DFT results

Crystal, Space group, System, Functional, Remark, Volume [Å³/atom], measured
Li2Cd2Ag, P4/n, 2 + 2 superlattice, r2SCAN meta-GGA, doubtful, 17.9, -
tetragonal CoSiGe, P4/nbm, 2 + 2 superlattice, r2SCAN meta-GGA, -, 12.7, -
E-phase NiTiSi, -, -, PET-OMat-S (machine-learned potential), -, 13.2, volume 13.19 Å³/atom (diffraction)
IrGe, Pnma, -, GGA-PBEsol, -, 15.5, volume 15.37 Å³/atom (diffraction)
tetragonal PtFe2Ta, P4/mmm, -, GGA-PBEsol, -, 13.2, -
orthorhombic In4RhPt, Pmmn, 2 + 2 superlattice, r2SCAN meta-GGA, -, 21.6, -
orthorhombic PdGe, -, -, HSE06 hybrid DFT, -, 16.0, volume 15.75 Å³/atom (diffraction)
tetragonal Ni6PdCoGe4, P4mm, 2 + 2 superlattice, r2SCAN meta-GGA, -, 12.4, -
cubic CuRuSc2, Fm-3m, -, PET-OMat-S (machine-learned potential), -, 16.8, -
monoclinic In3AgSbAsSe2, Pm, 2 + 2 superlattice, GGA-PBEsol, -, 29.3, -
orthorhombic ordered SnSbO2I0.5Cl0.5, Amm2, -, HSE06 hybrid DFT, -, 20.6, -
tetragonal zircon VBiO4, -, -, SevenNet-0 (machine-learned potential), -, 14.9, volume 14.63 Å³/atom (diffraction)
ZrCuSiP, P4/nmm, -, GGA-PBEsol, -, 14.8, -
tetragonal CuIrTi2Zr2, P4/mmm, 1 + 1 superlattice, GGA-PBEsol, -, 16.8, -
MoWCr4, Pmma, 2 + 2 superlattice, PET-MAD-S 1.6 (machine-learned potential), -, 12.8, -
monoclinic ordered Sc0.25Ga0.25In0.25Al0.25N, Pm, 1 + 1 superlattice, PET-OMAD-S+D3(BJ) (machine-learned potential), -, 12.5, -
Hf2Nb2C2SeS, P3m1, 2 + 2 superlattice, PET-OMAD-S (machine-learned potential), -, 14.4, -
orthorhombic SnZrO4, Pmmn, 2 + 2 superlattice, HSE06 hybrid DFT, -, 11.3, -
BaSrOTe, P4/nmm, 1 + 1 superlattice, r2SCAN meta-GGA, -, 29.8, -
orthorhombic Ag2CsI2Br, Cmcm, -, SevenNet-l3i5 (machine-learned potential), -, 42.9, -
tetragonal SnCdCuAgS4, I-4, -, GGA-PBEsol, -, 22.2, -
Cu2AlGaTe4, Pc, 2 + 2 superlattice, GGA-PBEsol, -, 26.8, -
orthorhombic Sn3Se, Pmm2, -, SevenNet-0 (machine-learned potential), -, 29.0, -
cubic GaCuAgSc, F-43m, -, PET-MAD-S 1.6 (machine-learned potential), -, 16.1, -